YInN₂ (P4/nmm); WC; directionally averaged hole effective mass (harmonic mean) 0.706 m_e
W3Fe (R-3m); revPBE; density of electronic states g(E) within roughly 0.2 eV on either side of the Fermi level 0.761 states/eV per atom; ⟨vF⟩ 4.578 10⁵ m/s; spin polarization around the Fermi energy 30.93 %; highest spin magnetic moment among all atomic sites 2.180 μB
rutile NiF2 (P42/mnm), -0.8% biaxial strain in the (001) plane; GGA-PBEsol; average volume per atom 11 Å3/atom [observed: unstrained NiF2 (P42/mnm): volume = 11.11 Å³/atom (diffraction)]
Cu4SnSiO8 (P2/m), +3% biaxial strain in the (001) plane; PET-OMat-S (machine-learned potential); energy difference ΔE with respect to the unstrained lattice 13.61 meV atom⁻¹; mean in-plane stress (negative in compression) 6.604 GPa
WMo₃S₆Se₂ (P6̄m2), +2.25% strain applied along the [112̄0] axis; PBE+D3(BJ); directionally averaged hole effective mass (harmonic mean) 0.748 m_e; energy difference ΔE with respect to the unstrained lattice 5.425 meV atom⁻¹; σ (uniaxial, tension positive) 4.368 GPa
In₂Al₃P₃As₂ (R3m), biaxially strained by +0.8% in the (0001) plane; GGA-PBEsol; directionally averaged hole effective mass (harmonic mean) 0.226 m_e; energy difference ΔE with respect to the unstrained lattice 1.392 meV atom⁻¹; mean in-plane stress (negative in compression) 1.205 GPa
BaTaO₃ (Pm3̄m); MACE-MPA-0 (machine-learned potential); heat of formation -3.0 eV per atom
BiSbSe₃, two-dimensional crystal, uniaxial Δa/a0 = -1%, with a the shortest lattice vector; GGA-PBEsol; E_vac − E_VBM 5.6 eV
face-centered cubic tungsten; PET-OMat-S (machine-learned potential); average volume per atom 16 Å3/atom [observed: W (Im-3m): volume = 15.85 Å³/atom (298 K, diffraction)]
HZO (P4̄m2); GGA-PBE; average volume per atom 11 Å3/atom
selenium (Pm3̄m); PET-OMAD-S (machine-learned potential) (remark: doubtful: it includes the strain energy of another functional's geometry); energy relative to the P3121 phase 92.82 meV atom⁻¹
LuTaP₂Cl₂ (R3̄m); GGA-PBE; heat of formation -0.5 eV per atom
rutile (titanium dioxide), biaxially strained by +2.25% in the (001) plane, cell otherwise fixed; WC (remark: without LO-TO splitting); highest Γ-point phonon frequency 747 cm^-1 [observed: unstrained TiO2 (rutile, P42/mnm): highest zone-centre phonon = 826 cm⁻¹ (Raman-active B2g mode)]
PtNi₇Si₄ (Pmm2); GGA-PBEsol; density of electronic states g(E) within roughly 0.4 eV on either side of the Fermi level 0.524 states/eV per atom
In₂BAlN₄ (I4̄), biaxially strained by +2% in the (001) plane; GGA-PBEsol; average volume per atom 11 Å3/atom
NiAs-type MoN (P63/mmc), +3% uniaxial strain along [11-20]; WC; computed band gap Eg 0.0 eV [observed: unstrained MoN (P63mc): band gap = 0 eV (a metal, no gap)]